Computed values

Compound	Symmetry	System	Functional	Remark	Result	experiment
Bi2Se2Te	R3m	-	HSE06+D3(BJ)	-	V/N 29 Å³ per atom	Bi2Se2Te (R-3m): volume 29.43 Å³/atom (diffraction)
Ba<sub>5</sub>Sb<sub>2</sub>OSe	P4/mmm, #123	-	HSE06 hybrid DFT	-	calculated E<sub>g</sub> (direct) 1.166 eV; median optical transition energy 4.362 eV	-
WNi7	Fm-3m	+2.4% uniaxial strain along [111], other dimensions held	DFT-LDA	doubtful	net spin moment 0.0 μB per atom	-
RuPd<sub>2</sub>NiSi<sub>4</sub>	Pm, #6	-	DFT (PBEsol)	-	V/N 14 Å³ per atom	-
CuGaSiTe<sub>4</sub>	I-4, #82	-	mTASK	-	conduction-band effective mass 0.43 m_0	-
ZrAl<sub>2</sub>N	Cmmm, #65	-	MS-B86bl	doubtful	mean Fermi velocity ⟨v<sub>F</sub>⟩ 4.904 10⁵ m/s	-
Fe<sub>6</sub>CN<sub>2</sub>	P-31m, #162	-	SevenNet-0 (machine-learned potential)	-	V/N 9 Å³ per atom	-
orthorhombic GeS	Pnma	+1.8% shear strain between [100] and [010]	optB88-vdW	-	reciprocal of the direction-averaged inverse hole effective mass 1.107 m_0	unstrained GeS (orthorhombic layered, Pnma): hole mass 2.44 m_e (along c, 77 K, ARPES)